DFT results

formula, symmetry, case, experimental value, functional, remark, result
Sn4Se3S5, R3m, -, "SnS1.25Se0.75 (alloy, P-3m1): optical gap = 1.71 eV (300 K, piezoreflectance)", HSE06 hybrid DFT, -, calculated minimum direct energy gap 1.40 eV
Pd8Zr12N9, R-3, -, -, r2SCAN meta-GGA, -, net magnetization 0.00 μ_B/atom
Ca3MoO6, R-3, -, -, "r2SCAN+U, with faces that a learned potential relaxed and DFT didn't", -, formation energy of a 5 nm nanoparticle from MLIP-relaxed slabs (no DFT relaxation) -2.800 eV atom⁻¹
Zn15SiSe6S10, R3m, -, -, a fit to the RPA's screening (on r2SCAN's bands), -, range-separation parameter μ 1.24 Å⁻¹
Be7C2N2, Fd-3m, H_i defect, -, "the study of a defect (r2SCAN, against HSE06's band edges)", -, "E_form (mid-gap Fermi level, growth conditions favoring the defect) 2.25 eV"
Pd2HfSe2, P-3m1, -, -, r2SCAN meta-GGA, -, atomic volume 20.6 Å3/atom
CsPr3Ru6Ir2Si6As2, P-4m2, -, -, r2SCAN meta-GGA, -, formation energy per atom -0.86 eV atom⁻¹
2H Cu3Al martensite, -, -, -, r2SCAN+rVV10, -, ρ 7.58 g cm⁻³; energy above the convex hull of competing phases -2 meV per atom; atomisation energy per atom 4.23 eV atom⁻¹; density of states at the Fermi level 0.32 per eV per atom
W3SeS5, Cm, -, -, HSE06+D3, -, calculated minimum direct energy gap 1.66 eV; calculated band gap in the presence of spin-orbit coupling 1.20 eV; ρ 8.51 g cm⁻³; energy above the convex hull of competing phases 2 meV per atom
Na2Li2Mg2Sn6B9N9Se16, P-6m2, -, -, HSEsol, -, atomic volume 19.0 Å3/atom
(011)-oriented NaGaAlAsTe2 surface, Pmm2, -, -, r2SCAN+rVV10, -, surface formation energy 0.54 J/m^2
(10-12)-oriented Hf2TaW3 surface, P63/mmc, -, -, r2SCAN meta-GGA, -, surface formation energy 3.03 J/m^2
Li3Sb2(PO4)3, P21/c, Mg_Li defect, -, the study of a defect in HSE06 (on r2SCAN's structures), -, "HSE06 acceptor ionisation energy of the defect, measured from the top of the valence band 3.96 eV; deepest defect energy level above the VBM or below the CBM, whichever is closer (DFT-HSE06) 1.14 eV; dopant donor level below the CBM (HSE06) 1.14 eV"
V5WO12, Cmmm, -, -, r2SCAN meta-GGA, the magnetic order is undecided, maximum atomic magnetic moment μ_max 1.25 μB; saturation magnetization 0.45 T; magnitude of the spin polarisation P at the Fermi energy 100 %; energy change from FM to the most stable non-FM ordering 4 meV per magnetic atom
LSAO, I4mm, -, "SrLaAlO4 (tetragonal, I4/mmm): density = 5.93 g/cm³", r2SCAN meta-GGA, -, ρ 5.94 g cm⁻³; energy above the convex hull of competing phases 5 meV per atom; atomisation energy per atom 6.40 eV atom⁻¹
BaPbSe2, C2/c, K_Ba defect, -, "the study of a defect (r2SCAN, along one configuration coordinate)", -, FWHM of the defect emission band at 300 K 0.36 eV; HR factor of the defect 29.0
K4CaF6, R-3c, -, -, r2SCAN meta-GGA, -, shear modulus 16 GPa; Young's modulus (Y) 40 GPa
Cu3Al10Se17, C2, (001) surface, -, r2SCAN meta-GGA, -, surface formation energy 0.48 J/m^2
BaNb2O4, Cmm2, -, -, HSE06 hybrid DFT, -, calculated E_gap 1.34 eV
CsAuUSe3, Cmcm, -, -, r2SCAN+rVV10, -, ρ 7.52 g cm⁻³; energy above the convex hull of competing phases -31 meV per atom; atomisation energy per atom 4.38 eV atom⁻¹
dibarium trisilicate, P21/c, -, volume = 15.64 Å³/atom (diffraction), r2SCAN meta-GGA, -, atomic volume 16.1 Å3/atom
rock-salt europium(II) oxide, -, -, volume = 17.01 Å³/atom (diffraction), r2SCAN meta-GGA, -, atomic volume 16.0 Å3/atom
ordered In0.9375Ga0.0625N, I-43m, -, -, r2SCAN+rVV10, -, atomic volume 15.2 Å3/atom
Ni2ZnSn2, P-3m1, -, -, r2SCAN meta-GGA, -, shear modulus 54 GPa; Young's modulus (Y) 140 GPa
K3NaMgCl6, R-3c, -, -, r2SCAN+rVV10, -, formation energy per atom -2.28 eV atom⁻¹
(0001)-oriented ThSnAsN surface, P-3m1, -, -, r2SCAN+rVV10, -, valence band maximum below the vacuum level 5.24 eV
PdPtBi2, P-3m1, -, -, r2SCAN meta-GGA, -, ρ 13.08 g cm⁻³; energy above the convex hull of competing phases -7 meV per atom; atomisation energy per atom 3.88 eV atom⁻¹; density of states at the Fermi level 0.51 per eV per atom
Mo4Si7, P-4c2, (104) surface, -, r2SCAN meta-GGA, -, surface formation energy 1.84 J/m^2
La3WO6Cl3, P63/m, -, -, r2SCAN+rVV10, -, ρ 6.43 g cm⁻³; energy above the convex hull of competing phases -54 meV per atom; atomisation energy per atom 6.53 eV atom⁻¹
SrIrO4, C2/c, -, -, r2SCAN meta-GGA, -, ρ 6.32 g cm⁻³; energy above the convex hull of competing phases 22 meV per atom; atomisation energy per atom 5.00 eV atom⁻¹
Hf2O2SeS, P4mm, H_i defect, -, "the study of a defect (r2SCAN+rVV10, against HSE06's band edges)", -, "E_form (mid-gap Fermi level, growth conditions favoring the defect) 2.18 eV"
Ca6Ir, R-3, -, -, r2SCAN meta-GGA, -, formation energy per atom -0.18 eV atom⁻¹